With r²SCAN, we obtain for tetragonal O5Os2P [I4_1/amd, tetragonal] a calculated Eg of 0.0 eV.
Calculations on tetragonal GeInNaS4 [I-4, tetragonal] with B1WC yield a calculated Eg of 3.6 eV.
Calculations on Mg2Cd3SeTe4 [I4mm] with rSCAN yield a DOS near EF (about ±0.2 eV) of 0.241 states/eV per atom.
Calculations on cubic Ca2O6WZn [Fm-3m, cubic] with PBEsol (remark: doubtful) yield a me* of 1.71 m0.
With PET-OMat-S (machine-learned potential), we obtain for Mo3RuIrPt [Amm2] a formation energy of -0.1 eV/atom.
Calculations on tetragonal HfTa4W5 [P4/mmm, tetragonal] with r²SCAN yield a V/N of 17 A^3/atom.
Calculations on hexagonal cesium cobalt trichloride (CsCoCl3) [P6_3/mmc, hexagonal] (ε_biax = +1.5% in the (0001) plane) with PBEsol yield a V/N of 26 A^3/atom. In the lab, unstrained CsCoCl3 (P63/mmc) shows a volume of 27.09 Å³/atom (diffraction).
With r²SCAN, we obtain for trigonal ordered In0.75Ga0.25As0.5Sb0.5 [P3m1, trigonal] a calculated Eg of 0.0 eV.
With HSE06, we obtain for orthorhombic HfNb2Pd15Si3 [Cmmm, orthorhombic] a calculated Eg of 0.0 eV.
With rev-vdW-DF2, we obtain for orthorhombic hafnium triselenide (HfSe3) [Cmcm, orthorhombic] (ε_biax = +1% in the (010) plane) a calculated Eg of 0.0 eV. As measured, unstrained HfSe3 (P21/m) has a band gap of 1.02 eV.
With B1WC, we obtain for tetragonal Al2CaTe4 [I422, tetragonal] a calculated minimum direct band gap of 2.369 eV.
With SevenNet-0 (machine-learned potential), we obtain for rhombohedral F6RhSr [R-3m, rhombohedral] a V/N of 14 A^3/atom.
With SevenNet-0 (machine-learned potential), we obtain for triclinic Ag5Al4 [P-1, triclinic] (under uniaxial strain of -1.5% in the [001] direction) a strain energy per atom of 0.669 meV atom⁻¹ and a uniaxial stress (+ tensile, − compressive) of -0.845 GPa.
Calculations on rhombohedral AsGa3N2 [R3, rhombohedral] (pressure: 1.5 GPa) with r²SCAN yield a relative volume change of -1.196 %.
Calculations on rhombohedral In6O12W [R-3, rhombohedral] (shear strain of +1.8% between the [1-100] and [0001] directions) with r²SCAN yield a ⟨dNN⟩ of 2.024 angstrom, a minimum first-shell distance around W of 1.928 angstrom and a distance from tungsten to the furthest atom in its first coordination sphere of 1.939 angstrom.
Calculations on rhombohedral O8Se2SrTl2 [R-3m, rhombohedral] with r²SCAN yield a formation energy of -1.3 eV/atom.